First-principles data

1. Nd2Rh2Al in Immm, at 5 GPa: BEEF-vdW magnetic moment 1.39 μB/atom
2. Ni5Cu7 in P3m1: DFT-PBEsol magnetic moment 0.15 μB/atom
3. CsCl-type CoSi in Pm-3m, ferromagnetic (111) sheets with alternating magnetization: DFT-r2SCAN magnetic moment 0.00 μB/atom
4. Pt<sub>4</sub>Ni<sub>2</sub>Pd<sub>3</sub> in Immm: DFT (LDA) magnetic moment 0.34 μB/atom
5. TiVSn2S8 in P-3m1, -3.6% biaxial strain in the (0001) plane, other dimensions held: PBEsol+SOC magnetic moment 0.08 μB/atom
6. Y<sub>2</sub>MnIr<sub>4</sub>As<sub>3</sub> in P-4m2: DFT (LDA) (remark: not the ground state) magnetic moment 0.17 μB/atom
7. C38-type MnAlGe, +1% uniaxial deformation along [100], cell otherwise fixed: DFT (LDA) magnetic moment 0.66 μB/atom [experiment: MnAlGe (P4/nmm): net moment = 0.567 μB/atom (extrapolated to 0 K, by magnetisation measurements, on a single crystal)]
8. CrAl in Pm-3m: OFR2 (remark: not the ground state) magnetic moment 1.35 μB/atom